Computed values

NaLiAl2O4 (C2/m, #12) was studied in GGA-PBEsol, where its lattice constant a equals 10.23 Å, its lattice constant b equals 2.844 Å and its lattice constant c equals 4.937 Å.
Within r²SCAN, Pb3Sn2S5 (C2/m, #12) is found to have a lattice constant a of 13.87 Å, a lattice constant b of 4.180 Å, a lattice constant c of 10.24 Å, a density of 6.551 g/cm³, a mean distance to the nearest neighbour of 2.923 Å and a β of the conventional cell of 119.5 °.
Within PBE+D3(BJ), a vanadium-for-W substitution (site 2 of 4) in ordered WS1.25Se0.75 (P3m1, #156) (substitution level 1/12) is found to have a lattice constant a of 3.201 Å, a lattice constant c of 24.59 Å, a mean distance from the doped site to its 6 nearest neighbours of 2.413 Å and a change in volume per atom of -0.422 %.
Within GGA-PBEsol, a Mg-for-Ag substitution (Mg_Ag) in KAg2PS4 (I-42m, #121) (x_Mg = 25%) is found to have a lattice constant a of 6.554 Å, a lattice constant c of 8.101 Å, a mean distance from the doped site to its 4 nearest neighbours of 2.479 Å and a change in volume per atom of -0.622 %.
Within PBE+D3(BJ), a vanadium-for-W substitution in Mo2WS5Se (P3m1, #156) (substitution level 1/4) is found to have a lattice constant a of 3.179 Å, a lattice constant c of 17.90 Å, a mean distance from the doped site to its 6 nearest neighbours of 2.359 Å and a change in volume per atom of -1.144 %.
wurtzite AlSb (P63mc) was studied in GGA-PBEsol, where its lattice constant a equals 4.349 Å, its lattice constant c equals 7.159 Å, its density equals 4.212 g/cm³, its mean distance to the nearest neighbour equals 2.668 Å and its shortest distance between two atoms equals 2.668 Å. When AlSb (zincblende, F-43m) is measured, the density is 4.3 g/cm³ (300 K).
Within LDA, a Sn-for-Si substitution (Sn_Si) (site 5 of 5) in Co4NiSi10 (R-3m, #166) (x_Sn = 3.33%) is found to have a lattice constant a of 3.752 Å, a lattice constant c of 46.15 Å, a mean distance from the doped site to its 10 nearest neighbours of 2.598 Å and a change in volume per atom of 1.806 %.
Within r²SCAN, MoAlB MAB phase (Cmcm, #63) is found to have a lattice constant a of 3.202 Å, a lattice constant b of 13.98 Å and a lattice constant c of 3.098 Å. In the lab, it shows a = 3.199, b = 13.922, c = 3.094 Å (single crystal, 293 K, single-crystal diffraction, on the paper's own axes).
ordered W0.4Mo0.6 (C2/m, #12) was studied in GGA-PBE, where its lattice constant a equals 13.07 Å, its lattice constant b equals 4.478 Å, its lattice constant c equals 2.745 Å, its density equals 13.69 g/cm³, its mean distance to the nearest neighbour equals 2.742 Å and its β of the conventional cell equals 98.02 °.
A Cd-for-Y substitution (Cd_Y) in EuY2Se4 (I-42d, #122) (substitution level 1/8) was studied in GGA-PBE, where its lattice constant a equals 8.880 Å, its lattice constant c equals 8.783 Å, its mean distance from the doped site to its 8 nearest neighbours equals 3.114 Å and its change in volume per atom equals 0.643 %.
A Zn-for-Al substitution (Zn_Al) (site 3 of 4) in Al4BAs4Sb (Cm, #8) (x_Zn = 25%) was studied in r²SCAN, where its lattice constant a equals 20.88 Å, its lattice constant b equals 3.780 Å, its lattice constant c equals 5.747 Å, its mean distance from the doped site to its 4 nearest neighbours equals 2.454 Å and its change in volume per atom equals -1.427 %.
Within r²SCAN, Hf substituting for Zr in ZrMoN2 (P-6m2) (11.1% Hf) is found to have a lattice constant a of 2.983 Å, a lattice constant c of 5.685 Å, a mean distance from the doped site to its 6 nearest neighbours of 2.299 Å and a change in volume per atom of -0.252 %.
Within GGA-PBEsol, a Li-for-Zn substitution (Li_Zn) (next to 2 S, 1 Se and 1 Te) in Zn6SeS2Te3 (P31m, #157) (substitution level 1/18) is found to have a lattice constant a of 7.014 Å, a lattice constant c of 6.734 Å, a mean distance from the doped site to its 4 nearest neighbours of 2.555 Å and a change in volume per atom of -0.346 %.
Within GGA-PBE, a Bi-for-Zr substitution (Bi_Zr) in zirconia (P42/nmc, #137) (substitution level 1/8) is found to have a lattice constant a of 3.655 Å, a lattice constant c of 5.352 Å, a mean distance from the doped site to its 4 nearest neighbours of 2.223 Å and a change in volume per atom of 3.192 %.
A Cr-for-W substitution (Cr_W) (next to 6 Se) in ordered WSe1.5Te0.5 (P3m1, #156) (substitution level 1/8) was studied in rev-vdW-DF2 (remark: doubtful), where its lattice constant a equals 3.352 Å, its lattice constant c equals 13.29 Å, its mean distance from the doped site to its 6 nearest neighbours equals 2.483 Å and its change in volume per atom equals -0.852 %.
Within GGA-PBE, O substituting for N (site 5 of 5) in Ga4Al2N5P (P3m1) (20% O) is found to have a lattice constant a of 3.326 Å, a lattice constant c of 16.27 Å, a mean distance from the doped site to its 4 nearest neighbours of 1.992 Å and a change in volume per atom of 2.660 %.
HfZr2CN2 (Immm, #71) was studied in GGA-PBE, where its lattice constant a equals 3.262 Å, its lattice constant b equals 4.611 Å and its lattice constant c equals 9.811 Å.
A P-for-O substitution (P_O) in cubic ceria (substitution level 1/16) was studied in GGA-PBEsol, where its lattice constant a equals 5.487 Å, its mean distance from the doped site to its 4 nearest neighbours equals 2.523 Å and its change in volume per atom equals 5.037 %.
Within GGA-PBEsol, an O-for-F substitution (O_F) (1-fold site) in thallium tetrafluoroaluminate (P4/mmm, #123) (x_O = 6.25%) is found to have a lattice constant a of 3.637 Å, a lattice constant c of 6.317 Å, a mean distance from the doped site to its nearest neighbour of 1.878 Å and a change in volume per atom of -0.887 %.
Within GGA-PBE, Sn substituting for Ge in Pt3GeSi (Cmcm) (1 in 6) is found to have a lattice constant a of 3.264 Å, a lattice constant b of 12.48 Å, a lattice constant c of 7.881 Å, a mean distance from the doped site to its 7 nearest neighbours of 2.710 Å and a change in volume per atom of 1.283 %.
Rubidium substituting for potassium (8-fold site) in K$_{3}$TaO$_{8}$ (I$\bar{4}$2m, no. 121) (1/6 substitution) was studied in GGA-PBEsol, where its lattice constant a equals 6.819 Å, its lattice constant c equals 7.850 Å, its mean distance from the doped site to its 8 nearest neighbours equals 2.802 Å and its change in volume per atom equals 2.317 %.
Te substituting for Cl in Cs2ReCl6 (Fm-3m) (1 in 24) was studied in GGA-PBEsol, where its lattice constant a equals 10.25 Å, its mean distance from the doped site to its nearest neighbour equals 2.511 Å and its change in volume per atom equals 0.946 %.
A Cl-for-Te substitution (Cl_Te) in Bi2TeI (R-3m, #166) (x_Cl = 25%) was studied in r²SCAN+D3(BJ), where its lattice constant a equals 4.441 Å, its lattice constant c equals 53.17 Å, its mean distance from the doped site to its 3 nearest neighbours equals 2.829 Å and its change in volume per atom equals -1.228 %.
A Cd-for-Al substitution (Cd_Al) in ordered In0.5Al0.5As (P-3m1, #164) (substitution level 1/9) was studied in r²SCAN, where its lattice constant a equals 3.873 Å, its lattice constant c equals 6.450 Å, its mean distance from the doped site to its 6 nearest neighbours equals 2.784 Å and its change in volume per atom equals 1.252 %.
An As-for-Sb substitution (As_Sb) in C1b MnPtSb (substitution level 1/8) was studied in GGA-PBEsol, where its lattice constant a equals 6.113 Å, its mean distance from the doped site to its 4 nearest neighbours equals 2.571 Å and its change in volume per atom equals -1.354 %.
TiGeSi (F222, #22) was studied in r²SCAN, where its lattice constant a equals 4.907 Å, its lattice constant b equals 8.436 Å, its lattice constant c equals 8.635 Å, its density equals 5.522 g/cm³, its mean distance to the nearest neighbour equals 2.578 Å and its shortest distance between two atoms equals 2.575 Å.
N substituting for O (4-fold site) in M'-YTaO4 (P2/c) (12.5% N) was studied in GGA-PBE, where its lattice constant a equals 5.103 Å, its lattice constant b equals 5.530 Å, its lattice constant c equals 5.458 Å, its mean distance from the doped site to its nearest neighbour equals 2.001 Å and its change in volume per atom equals 1.235 %.
Within GGA-PBE, SnSi5 (P3m1) is found to have a lattice constant a of 4.004 Å and a lattice constant c of 9.830 Å.
A Fe-for-Al substitution (Fe_Al) in ordered Sc0.5Al0.5N (Cm, #8) (biaxial ε∥ = +1.5% in (10-10) ({211} in cubic indices), 1/9 substitution) was studied in GGA-PBEsol, where its lattice constant a equals 5.577 Å, its lattice constant b equals 3.298 Å, its lattice constant c equals 5.754 Å, its mean distance from the doped site to its 4 nearest neighbours equals 1.995 Å and its change in volume per atom equals 0.226 %.
Within GGA-PBE, EuCd2As2 (P-3m1, #164) is found to have a lattice constant a of 4.508 Å, a lattice constant c of 7.253 Å, a density of 6.851 g/cm³, a mean distance to the nearest neighbour of 2.829 Å and a shortest distance between two atoms of 2.753 Å. Measurements on it find a = 4.442, c = 7.333 Å (trigonal CaAl2Si2-type, single crystal, 300 K, single-crystal X-ray diffraction).
Within GGA-PBE, HfWO4 (Pmn21, #31) is found to have a lattice constant a of 3.035 Å, a lattice constant b of 9.820 Å, a lattice constant c of 4.910 Å, a density of 9.675 g/cm³, a mean distance to the nearest neighbour of 2.021 Å and a shortest distance between two atoms of 1.961 Å.
ordered Mg0.5Zn0.5Se (R3m, #160) was studied in GGA-PBEsol, where its lattice constant a equals 4.084 Å, its lattice constant c equals 20.13 Å, its density equals 4.242 g/cm³, its mean distance to the nearest neighbour equals 2.473 Å and its shortest distance between two atoms equals 2.441 Å.